Simulation summary

1. Mg$_5$Au$_2$ (C2/c, no. 15): r2SCAN Mg–Au nearest-neighbor distance 2.70 Å
2. NaH$_6$TeO$_6$F (R3, no. 146): r2SCAN+rVV10 shifted to the HSE06 gap refractive index perpendicular to the c axis at 589 nm 1.61, n (E ∥ c, λ = 589 nm) 1.60
3. SrSn$_4$ (Imma, no. 74): r2SCAN theoretical bandgap 0.00 eV; vs experiment: SrSn4 (Cmcm): band gap 0 eV (a metal, no gap)
4. BaSrYBiO6 (P222): r2SCAN + SOC VB spin splitting 0.00 meV, spin splitting of the conduction band 0.00 meV
5. HfPdPtAl (F$\bar{4}$3m, no. 216): r2SCAN reflectivity at 450 nm 36 %, reflectivity at 550 nm 37 %, reflectivity at 633 nm 46 %, reflectivity at 650 nm 52 %
6. FeNi4Pt (Cmmm): r2SCAN Fe-site μ$_{spin}$ magnitude (incl. SOC) 3.26 μB, Ni-site μ$_{spin}$ magnitude (incl. SOC) 0.83 μB, Pt-site μ$_{spin}$ magnitude (incl. SOC) 0.40 μB, total m$_s$ (with SOC) 6.55 μB per formula unit
7. Tl$_2$PbNiF$_6$ (Pmmn, no. 59): HSE06 theoretical bandgap 4.66 eV
8. TlCuPdF$_5$ (Imma, no. 74): r2SCAN+U Cu–F nearest-neighbor distance 1.91 Å, Pd–F nearest-neighbor distance 1.97 Å, Tl–F nearest-neighbor distance 2.77 Å
9. Ac$_3$TaO$_7$ (Cmcm, no. 63): r2SCAN electron density-of-states effective mass 6.4 m0, effective conduction band density of states (300 K) 4e+20 cm^-3, energy offset of the second conduction band from the first 0.16 eV, m$_h$* 2.3 m0, hole DOS mass m$_{dh}$ 3.9 m0, effective density of states in the valence band at room temperature 2e+20 cm^-3
10. Sr3Ti2TaO9 (P-3m1): r2SCAN+U bulk modulus B 182 GPa
11. Li2CuP2O7 (C2/c): r2SCAN+U P–O nearest-neighbor distance 1.49 Å, Li–O nearest-neighbor distance 1.89 Å, Cu–O nearest-neighbor distance 1.93 Å
12. Fe$_7$Zn (Fm$\bar{3}$m, no. 225): r2SCAN wavelength at the reflectance minimum 440 nm, R$_{min}$ at the reflectivity dip 50 %